Calculated properties

crystal  symmetry  method  volume [Å3/atom]  experiment
cubic antiperovskite Ca3GeO  -  PBEsol+D3  20  volume 21.14 Å³/atom (diffraction)
Sr3BaHF7  Amm2  PBEsol  17  -
rhombohedral Ag6BiSbSe6  R3  PET-OMAD-S+D3(BJ) (machine-learned potential)  22  -
tetragonal ordered Ga0.8Al0.2N  I-4  PET-MAD-S 1.6 (machine-learned potential)  11  -